Simulation summary

Calculations on Al2NP (P3m1) with DFT-LDA (remark: without LO-TO splitting) yield a maximum zone-center phonon frequency (no LO-TO splitting) of 653 1/cm.
With DFT (PBE), we obtain for In3Ga2AsSb4 (R3m, rhombohedral) (remark: without LO-TO splitting) a maximum zone-center phonon frequency (no LO-TO splitting) of 222 1/cm.
With DFT (PBEsol), we obtain for IrNi2Cu (Pmmm, orthorhombic) (remark: without LO-TO splitting) a maximum zone-center phonon frequency (no LO-TO splitting) of 260 1/cm.
Calculations on La2ScAlO6 (R-3, rhombohedral) with SevenNet-l3i5 (machine-learned potential) (remark: without LO-TO splitting) yield a maximum zone-center phonon frequency (no LO-TO splitting) of 696 1/cm.
Calculations on ZrWTe8 (P422) with DFT (PBE) (remark: without LO-TO splitting) yield a maximum zone-center phonon frequency (no LO-TO splitting) of 198 1/cm.
With DFT (PBEsol), we obtain for Tl3InGa2C3 (P-62m, hexagonal) (remark: without LO-TO splitting) a maximum zone-center phonon frequency (no LO-TO splitting) of 716 1/cm.
With r²SCAN+D4, we obtain for In2SeS (P-3m1) (remark: without LO-TO splitting) a maximum zone-center phonon frequency (no LO-TO splitting) of 279 1/cm.
With PET-MAD-S 1.6 (machine-learned potential), we obtain for TaW6 (C2/m, monoclinic) (remark: without LO-TO splitting) a maximum zone-center phonon frequency (no LO-TO splitting) of 195 1/cm.
Calculations on In3Ga2P2As3 (R3m) with MACE-MPA-0+D3(BJ) (machine-learned potential) (remark: without LO-TO splitting) yield a maximum zone-center phonon frequency (no LO-TO splitting) of 351 1/cm.
Calculations on InAlNSb (R3m, rhombohedral) with PET-MAD-S 1.6 (machine-learned potential) (remark: without LO-TO splitting) yield a maximum zone-center phonon frequency (no LO-TO splitting) of 683 1/cm.
Calculations on ZrTiGe2Si2 (C2, monoclinic) with MACE-MPA-0 (machine-learned potential) (remark: without LO-TO splitting) yield a maximum zone-center phonon frequency (no LO-TO splitting) of 314 1/cm.
Calculations on Ga2AlNP2 (Cm, monoclinic) with PET-MAD-S 1.6 (machine-learned potential) (remark: without LO-TO splitting) yield a maximum zone-center phonon frequency (no LO-TO splitting) of 648 1/cm.
Calculations on Pt3Ag2 (C2/m) with EAM (force field) (remark: without LO-TO splitting) yield a maximum zone-center phonon frequency (no LO-TO splitting) of 198 1/cm.
With PET-OMat-S (machine-learned potential), we obtain for NiCuAl (I4mm) (remark: without LO-TO splitting) a maximum zone-center phonon frequency (no LO-TO splitting) of 302 1/cm.
With EAM (force field), we obtain for PtNiCu2 (Cm, monoclinic) (remark: without LO-TO splitting) a maximum zone-center phonon frequency (no LO-TO splitting) of 285 1/cm.
Calculations on WMoC (P3m1, trigonal) with PET-MAD-S 1.6 (machine-learned potential) (remark: without LO-TO splitting) yield a maximum zone-center phonon frequency (no LO-TO splitting) of 613 1/cm.
With PET-OMat-S (machine-learned potential), we obtain for HfZrVN3 (P3m1, trigonal) (remark: without LO-TO splitting) a maximum zone-center phonon frequency (no LO-TO splitting) of 535 1/cm.
With PET-MAD-S 1.6 (machine-learned potential), we obtain for TaNb4N5 (I4/m, tetragonal) (remark: without LO-TO splitting) a maximum zone-center phonon frequency (no LO-TO splitting) of 565 1/cm.
Calculations on RuNiGe2 (P2_1, monoclinic) with MACE-MPA-0 (machine-learned potential) (remark: without LO-TO splitting) yield a maximum zone-center phonon frequency (no LO-TO splitting) of 250 1/cm.
With DFT (PBEsol), we obtain for ScInO3 (R-3, rhombohedral) (remark: without LO-TO splitting) a maximum zone-center phonon frequency (no LO-TO splitting) of 617 1/cm.
With PBE+D3(BJ), we obtain for HfTaSe4 (C2/m, monoclinic) (remark: without LO-TO splitting) a maximum zone-center phonon frequency (no LO-TO splitting) of 244 1/cm.
Calculations on TaNb2CN2 (Imm2) with PET-MAD-S 1.6 (machine-learned potential) (remark: without LO-TO splitting) yield a maximum zone-center phonon frequency (no LO-TO splitting) of 664 1/cm.
With DFT (PBE), we obtain for WMoSi4 (P2_1/m, monoclinic) (remark: without LO-TO splitting) a maximum zone-center phonon frequency (no LO-TO splitting) of 427 1/cm.
With EAM (force field), we obtain for MoPb2 (P6422) (remark: without LO-TO splitting) a maximum zone-center phonon frequency (no LO-TO splitting) of 133 1/cm.
Calculations on InGaAl2Sb4 (Cm, monoclinic) with PET-OMat-S (machine-learned potential) (remark: without LO-TO splitting) yield a maximum zone-center phonon frequency (no LO-TO splitting) of 300 1/cm.
With MACE-MPA-0+D3(BJ) (machine-learned potential), we obtain for In5P2As2Sb (Imm2, orthorhombic) (remark: without LO-TO splitting) a maximum zone-center phonon frequency (no LO-TO splitting) of 315 1/cm.
With PET-MAD-S 1.6 (machine-learned potential), we obtain for copper indium selenide (CuInSe2) (P3m1, trigonal) (remark: without LO-TO splitting) a maximum zone-center phonon frequency (no LO-TO splitting) of 235 1/cm. When CuInSe2 (I-42d) is measured, the highest zone-centre phonon is 212 cm⁻¹ (unpolarised far-infrared reflectivity).
With DFT (PBEsol), we obtain for Au5CuSn6 (P-3m1) (remark: without LO-TO splitting) a maximum zone-center phonon frequency (no LO-TO splitting) of 217 1/cm.
Calculations on V2Mn (P-3m1, trigonal) with SevenNet-l3i5 (machine-learned potential) (remark: without LO-TO splitting) yield a maximum zone-center phonon frequency (no LO-TO splitting) of 231 1/cm.
Calculations on TiNiGe2 (Pmn2_1, orthorhombic) with PET-OMat-S (machine-learned potential) (remark: without LO-TO splitting) yield a maximum zone-center phonon frequency (no LO-TO splitting) of 295 1/cm.
With rigid-ion Morse (force field), we obtain for Mg4ZnO5 (Immm, orthorhombic) (remark: without LO-TO splitting) a maximum zone-center phonon frequency (no LO-TO splitting) of 677 1/cm.
Calculations on TiCrSb2 (P-3m1) with PET-OMat-S (machine-learned potential) (remark: without LO-TO splitting) yield a maximum zone-center phonon frequency (no LO-TO splitting) of 238 1/cm.